DFT results

[GGA-PBE] SnZrS₂Se₂, atomically thin sheet: lattice constant a = 3.749 Å, lattice constant b = 6.654 Å, height between the outermost atoms = 3.235 Å
[GGA-PBE] VSe₂, atomically thin sheet: lattice constant a = 3.346 Å, height between the outermost atoms = 3.152 Å
[DFT-LDA] rhombohedral ordered Cd₀.₅Zn₀.₅Se₀.₅Te₀.₅ [R3m]: lattice constant a = 4.216 Å, lattice constant c = 21.07 Å
[GGA-PBEsol] monoclinic Ga₃P₂As [Cm]: lattice constant a = 6.746 Å, lattice constant b = 11.69 Å, lattice constant c = 6.748 Å, density = 4.582 g/cm³, mean distance to the nearest neighbour = 2.366 Å, β of the conventional cell = 109.5 °
[GGA-PBE] Ga2Al2As3Bi [Pm], Cd substituting for Al (next to 3 As and 1 Bi), 12.5% Cd: lattice constant a = 7.351 Å, lattice constant b = 4.148 Å, lattice constant c = 7.352 Å, mean distance from the doped site to its 4 nearest neighbours = 2.684 Å, change in volume per atom = 0.927 %
[GGA-PBEsol] orthorhombic MgSiN₂: lattice constant a = 5.277 Å, lattice constant b = 6.470 Å, lattice constant c = 4.994 Å, density = 3.132 g/cm³, mean distance to the nearest neighbour = 1.827 Å, shortest distance between two atoms = 1.738 Å [lab value: a = 5.282, b = 6.459, c = 4.986 Å (293 K, powder XRD, on the paper's own axes), density = 3.12 g/cm³ (X-ray density, X-ray powder diffraction)]
[r²SCAN] ScIn2AlGa2N6 [Cm]: lattice constant a = 12.20 Å, lattice constant b = 3.330 Å, lattice constant c = 7.952 Å
[PBE+D3(BJ)] monoclinic P₂Se₃ [P2₁/c]: lattice constant a = 4.165 Å, lattice constant b = 9.644 Å, lattice constant c = 12.22 Å, density = 4.288 g/cm³, mean distance to the nearest neighbour = 2.309 Å, β of the conventional cell = 109.4 °
[r²SCAN] moganite (SiO2) [C2/c]: lattice constant a = 13.81 Å, lattice constant b = 4.859 Å, lattice constant c = 8.723 Å, density = 2.629 g/cm³, mean distance to the nearest neighbour = 1.612 Å, β of the conventional cell = 128.9 ° [lab value: SiO2 (hexagonal): density = 2650 kg/m³ (298 K)]
[PBE+D3(BJ)] trigonal ordered In₀.₂₅Ga₀.₇₅Se₀.₅S₀.₅ [P3m1], P incorporated on the Se sublattice (site 1 of 2), 1 out of 8: lattice constant a = 3.763 Å, lattice constant c = 15.42 Å, mean distance from the doped site to its 3 nearest neighbours = 2.322 Å, change in volume per atom = -1.744 %
[GGA-PBEsol] hexagonal MoN [P6₃/mmc]: lattice constant a = 2.831 Å, lattice constant c = 11.30 Å, density = 9.308 g/cm³, mean distance to the nearest neighbour = 2.146 Å, shortest distance between two atoms = 2.130 Å [lab value: MoN (hexagonal): density = 9.18 g/cm³ (theoretical density)]
[GGA-PBEsol] η2-CuAl: lattice constant a = 11.96 Å, lattice constant b = 4.054 Å, lattice constant c = 6.829 Å
[GGA-PBEsol] monoclinic NbTaO₅ [Pm], Ti incorporated on the Nb sublattice, 1 out of 4: lattice constant a = 3.837 Å, lattice constant b = 3.850 Å, lattice constant c = 6.758 Å, mean distance from the doped site to its 6 nearest neighbours = 1.978 Å, change in volume per atom = -0.671 %
[GGA-PBEsol] 2H-CuGaO2 [P63/mmc], F substituting for O, 1 in 16: lattice constant a = 2.987 Å, lattice constant c = 11.53 Å, mean distance from the doped site to its 4 nearest neighbours = 2.090 Å, change in volume per atom = 2.183 %
[GGA-PBEsol] orthorhombic SnTe [Immm], (110) biaxial strain, ε∥ = -2%: lattice constant a = 4.349 Å, lattice constant b = 4.514 Å, lattice constant c = 6.150 Å
[r2SCAN+D3(BJ)] monoclinic WSSe [Pm], Cl incorporated on the S sublattice (site 4 of 4), 12.5% Cl doping: lattice constant a = 5.596 Å, lattice constant b = 3.245 Å, lattice constant c = 12.79 Å, mean distance from the doped site to its 3 nearest neighbours = 2.533 Å, change in volume per atom = 0.461 %